Crystal & Symmetry & System & Functional & Remark & Volume [Å³/atom] & measured \\
\hline
CdGeAsSb & #9 & ε$_{biax}$ = +2% in the (100) plane & r²SCAN & - & 29.1 & - \\
H$_3$SBr & #160 & uniaxial strain ∥ [1-100]: -1.5% & optB88-vdW & - & 15.3 & - \\
NaCaP & #129 & - & r²SCAN & - & 22.9 & - \\
GaAlB$_3$N$_5$ & #160 & ε$_{biax}$ = -0.75% in the (0001) plane & HSEsol & - & 7.6 & - \\
ordered Mg$_{0.5}$Zn$_{1.5}$SiO$_4$ & #8 & - & r²SCAN & - & 8.9 & - \\
Mg3Pt2Au & P4/mmm & - & r²SCAN & - & 16.1 & - \\
Ti$_5$Te & #65 & at 8 GPa & MACE-MPA-0 (machine-learned potential) & - & 16.3 & - \\
AgInTe2 & I-42d & -0.8% biaxial strain in the (100) plane & GGA-PBEsol & - & 32.8 & unstrained AgInTe2 (I-42d): volume 33.02 Å³/atom (diffraction) \\
Zn$_3$SeTe$_2$ & #9 & - & LDA & - & 25.4 & - \\
ScAu2Ga4 & R-3m & - & HSE06 & - & 18.1 & - \\
CaPd$_3$B & #99 & - & HSEsol & - & 15.2 & - \\
NiCu$_2$Zn & #225 & - & r²SCAN & - & 11.6 & NiCu2Zn (P4/mmm): volume 12.01 Å³/atom (diffraction) \\
RbKAgNbO$_4$ & #82 & - & r²SCAN & - & 20.2 & - \\
inverse Heusler Mn$_2$FeGa & #216 & - & r²SCAN & doubtful & 12.5 & - \\
AgCuGa$_2$Se$_4$ & #82 & at 6 GPa & LDA & - & 20.8 & - \\
TiSiC2 & P3m1 & - & PET-OMat-S (machine-learned potential) & - & 11.9 & - \\
La$_3$N$_2$S & #12 & - & MACE-MPA-0 (machine-learned potential) & - & 20.8 & - \\
KNa$_2$P & #225 & - & HSE06 & - & 23.4 & - \\
ordered CdSn$_{0.5}$Si$_{0.5}$P$_2$ & #82 & ε$_{biax}$ = -1.2% in the (110) plane & GGA-PBEsol & - & 22.6 & - \\
SiC & P42/mnm & - & GGA-PBEsol & - & 10.8 & SiC (R3m): volume 10.33 Å³/atom (diffraction) \\
YLu3Zr2P6 & Amm2 & +1.5% biaxial strain in the (010) plane & GGA-PBEsol & - & 20.1 & - \\
Cu$_2$HgSiSe$_4$ & #121 & ε$_{biax}$ = -4.5% in the (001) plane & PBEsol+D3(BJ) & - & 20.9 & - \\
F & #69 & at 2 GPa & vdW-DF3-opt2 & - & 12.4 & - \\
LaTeO$_3$F & #2 & uniaxial strain ∥ [100]: +0.5% & GGA-PBEsol & - & 19.3 & - \\